Computed values

Gd₆PtAg₂ (space group P6̄2m) by DFT (r2SCAN) → bulk elastic modulus 55 GPa
BaZnSn₂Se₆ (space group P1) by HSEsol → E_form -0.86 eV atom⁻¹
K₂CoMnS₄ (space group P2/m) by DFT (r2SCAN) → site magnetic moment (max.) 3.71 μ_B, magnetization 0.00 T, absolute value of the spin polarization at EF 0.0 %, energy gain of the FM state over the most stable alternative spin configuration -35 meV per magnetic atom
MgZn₂Be₂Se₅ (space group P1) by r2SCANh → theoretical band gap Eg 3.68 eV
LaWO₃N (space group Ima2) by PBEsol, at 300 K with vibrations → atomic volume at 300 K with phonon contributions (PBEsol) 16.24 Å^3/atom
Sc4Be3Ge4 (space group P3m1) by DFT (r2SCAN) → density ρ 4.51 g/cm³, energy relative to competing phases 99 meV atom⁻¹, E_coh per atom 4.51 eV atom⁻¹, density of states at the Fermi level 0.41 per eV per atom
Li₅AlS₄ (space group Pmmn) by DFT (r2SCAN) → density ρ 1.76 g/cm³, energy relative to competing phases -4 meV atom⁻¹, E_coh per atom 3.83 eV atom⁻¹
K₄HgAs₂ (space group R3̄m) by hybrid DFT (HSE06) → theoretical direct band gap 1.49 eV
RbMnP (space group P4/nmm) by hybrid DFT (HSE06) → site magnetic moment (max.) 4.24 μ_B, magnetization 0.00 T, energy gain of the FM state over the most stable alternative spin configuration -282 meV per magnetic atom; vs expt.: ordered moment 3.87 μB (powder, for Mn, 12.5 K, neutron diffraction)
NaLi₂NbO₄ (space group Pc) by hybrid DFT (HSE06) → E_form -2.40 eV atom⁻¹
MnGaF₃ (space group Cmcm) by r2SCAN+U → theoretical direct band gap 2.75 eV
MnTh₂GeO₃ (space group P4/nmm) by DFT (r2SCAN) → density ρ 9.27 g/cm³, E_coh per atom 6.83 eV atom⁻¹, density of states at the Fermi level 0.019 per eV per atom
HfSiSe (space group P4/nmm) by r2SCAN+rVV10 → E_form -1.13 eV atom⁻¹
CuOsF6 (space group P-1) by hybrid DFT (HSE06) → theoretical band gap Eg 1.84 eV
Cr₃O₄(OH)₂ (space group Cm) by DFT (r2SCAN) → site magnetic moment (max.) 2.27 μ_B, magnetization 0.99 T, absolute value of the spin polarization at EF 100 %, energy gain of the FM state over the most stable alternative spin configuration 5 meV per magnetic atom
Sr₂InCl₃F₂ (space group I4/mmm) by DFT (r2SCAN) → theoretical band gap Eg 1.78 eV
Re₇B₃ (space group P6₃mc) by DFT-PBE → density ρ 18.33 g/cm³, energy relative to competing phases 12 meV atom⁻¹, E_coh per atom 7.58 eV atom⁻¹, density of states at the Fermi level 0.51 per eV per atom; vs expt.: density 18.63 g/cm³ (hexagonal, theoretical density)
Sr2LuUO6 (space group P21/c) by r2SCAN+U → E_form -3.61 eV atom⁻¹
SrMn2OF4 (space group I41/a) by r2SCAN+U → V/N 13.9 Å^3/atom
KCrVO₆ (space group P2₁) by r2SCAN+U → E_form -2.02 eV atom⁻¹
GeAs₄Te₇ (space group C2/m) by optB86b-vdW → V/N 29.2 Å^3/atom
SrMg5Bi4 (space group P-3m1) by r2SCAN+rVV10 → magnetic moment per atom 0.00 Bohr magnetons per atom
Ba3SbBr3 (space group Pm-3m) by r2SCAN+rVV10 → magnetic moment per atom 0.00 Bohr magnetons per atom
TlNi₂Se₂ (space group I4/mmm) by DFT (r2SCAN) → density ρ 7.88 g/cm³, energy relative to competing phases 39 meV atom⁻¹, E_coh per atom 3.60 eV atom⁻¹, density of states at the Fermi level 0.51 per eV per atom
MgCr₂O₄ (space group Fd3̄m) by r2SCAN+U → E_form -2.62 eV atom⁻¹; vs expt.: formation enthalpy -1786.1 kJ/mol, or -2.6445 eV/atom (298 K)
FeCoAl2 (space group I4/mmm) by DFT (r2SCAN) → V/N 11.9 Å^3/atom
Sr3Sc2Si3O12 (space group Ia-3d) by DFT (r2SCAN) → theoretical band gap Eg 4.29 eV
SrOsB (space group P4/nmm) by DFT (r2SCAN) → V/N 24.1 Å^3/atom
Ag₂Te₄IBr (space group C2) by an optimally tuned hybrid (PBE-based, with a spin-orbit correction) → offset of the lowest direct gap above the band gap, calculated with the optimally tuned hybrid 0.11 eV
KRhSnBr₆ (space group P1) by vdW-DF-cx → magnetic moment per atom 0.00 Bohr magnetons per atom
BaTiSe₃ (space group Pnma) by DFT (r2SCAN) → density ρ 5.38 g/cm³, E_coh per atom 4.59 eV atom⁻¹
Y₂O₂Te (space group I4/mmm) by DFT (r2SCAN) → E_form -3.25 eV atom⁻¹